DFT results

1. RaNbO2N (P4/mmm, #123): r2SCAN+rVV10 bulk modulus 190 GPa
2. Sr2Ti6O11N2 (Cm, #8): r²SCAN bulk modulus 145 GPa
3. TaV2 Laves phase (Fd-3m, #227): r²SCAN bulk modulus 208 GPa; vs experiment: bulk modulus = 194 GPa (C15, 298 K)
4. BaPtSb (P-6m2, #187): r2SCAN+rVV10 bulk modulus 67 GPa
5. DyMn6Sn6 (P6/mmm, #191): r²SCAN bulk modulus 65 GPa
6. As2TeSe2 (P21/c, #14): r²SCAN bulk modulus 14 GPa
7. chalcostibite copper antimony disulphide (Pnma, #62): r2SCAN+D4 bulk modulus 54 GPa; vs experiment: bulk modulus = 49 GPa (single crystal, synchrotron single-crystal XRD in neon)
8. TiV2O6 (Cm, #8): r2SCAN+U bulk modulus 151 GPa